| Crystal | Space group | System | Functional | Result | lab value |
|---|---|---|---|---|---|
| chalcopyrite CuGaTe2 | I-42d | - | an optimally tuned hybrid (PBE-based, with a spin-orbit correction) | excess of the minimum direct energy gap over Eg as predicted by the optimally tuned hybrid 0.00 eV | - |
| rhombohedral Al3TbB4O12 | #155 | temperature: 300, mass of: Al, mass: 69.7 | Boltzmann equation in PET-OMat, on a structure that the potential relaxed and DFT didn't, with Al's mass set to 69.7 | coherence fraction κC/κL at room temperature (MLIP, BTE, one element's mass changed) 6.06 %; relative contribution of four-phonon processes to the scattering of heat-carrying modes at room temperature, from the Boltzmann transport equation with a machine-learned potential and one element's atomic mass modified 4.9 %; phonon mean free path at 50% cumulative lattice thermal conductivity at room temperature (BTE, machine-learning potential, one element's mass changed) 19.1 nm; phonon BTE thermal conductivity in the a direction at room temperature from an ML potential with a modified mass for one atomic species 7.02 W/mK; κph,b (300 K, BTE with an ML potential, modified mass for one atomic species) 7.02 W/mK; κ_lat,c (300 K, BTE, ML potential, mass substitution on one element) 8.43 W/mK | - |
| tetragonal Bi2Sr3BaO | #107 | (101) face | r²SCAN+rVV10 | surface energy 0.77 J/m^2 | - |
| tetragonal Ho4As3S | #139 | - | r2SCAN | shear modulus 63 GPa; Young's modulus of elasticity 154 GPa | - |
| monoclinic Ce4Ge5Si2 | #8 | - | r2SCAN | ρ 6.43 g cm⁻³; E_compound − E_competing phases 20 meV/atom; atomization energy per atom 4.79 eV per atom; DOS at EF 0.66 per eV per atom | - |
| orthorhombic V2CeO5 | #55 | - | r2SCAN | max. atomic moment 1.46 Bohr magnetons; μ_0M_s 0.49 T; energy change from FM to the most stable non-FM ordering 13 meV per magnetic atom | - |
| hexagonal InPdTb | #189 | - | Meep, on r²SCAN | dense-line contrast of the mask 94.2 %; mask-induced best-focus difference between two pitches 11.6 nm | - |
| tetragonal Sn2Ir2Ce | #129 | - | r2SCAN | atomic volume 21.6 A^3/atom | volume 20.33 Å³/atom (diffraction) |
| orthorhombic Mg3Se2S | #36 | - | r2SCAN | ρ 2.92 g cm⁻³; E_compound − E_competing phases 9 meV/atom; atomization energy per atom 3.72 eV per atom | - |
| orthorhombic CdMg2Se3 | #36 | temperature: 300 | HSE06 | component of the lattice thermal conductivity tensor along c at room temperature (DFT-HSE06, BTE) 7.18 W/mK | - |
| monoclinic TaAlCa2O6 | #14 | - | first-order quasi-harmonic phonons in HSE06 (with r²SCAN's k-mesh correction) | V(300 K) from first-order QHA with HSE06 11.19 A^3/atom; absolute ratio of negative- to positive-Grüneisen mode contributions to thermal expansion at room temperature (HSE06) 0.00 % | - |
| orthorhombic CuYSi2 | #63 | - | G0W0@r²SCAN | excited-electron lifetime at 2 eV from one-shot GW 13.1 fs; inelastic mean free path of electrons at 2 eV from one-shot GW 8.0 nm; inelastic mean free path of electrons at 5 eV from one-shot GW 1.3 nm; quasihole lifetime at 2 eV from one-shot GW 14.7 fs; inelastic mean free path (IMFP) of 2 eV holes from G₀W₀ 8.04 nm | - |
| CaMn2F6 | P42/mnm | - | r²SCAN+U | max. atomic moment 4.27 Bohr magnetons; μ_0M_s 0.00 T; energy change from FM to the most stable non-FM ordering -11 meV per magnetic atom | - |
| wurtzite-stannite copper cadmium germanium sulfide | - | - | r2SCAN | BTE-calculated LTC along the a axis at room temperature using r2SCAN 4.86 W/mK; κph(300 K) parallel to b from the Peierls–Boltzmann equation at the r²SCAN level 3.77 W/mK; lattice thermal conductivity along the c axis at room temperature (BTE, r2SCAN) 4.74 W/mK; cutoff MFP giving half of the total lattice thermal conductivity at room temperature by the BTE with the r2SCAN meta-GGA 146.7 nm; average lattice thermal conductivity κL at room temperature without isotope scattering (Boltzmann transport equation, r2SCAN) 4.52 W/mK; relative weight of four-phonon processes in the scattering of heat-conducting phonons at room temperature (r2SCAN Boltzmann transport) 15.6 % | - |
| tetragonal Cu6Ba2P5 | #139 | - | r²SCAN+rVV10 | formation energy -0.53 eV per atom | - |
| monoclinic FeCaTeO6 | #5 | - | r2SCAN | max. atomic moment 3.12 Bohr magnetons; μ_0M_s 0.00 T; energy change from FM to the most stable non-FM ordering -7 meV per magnetic atom | - |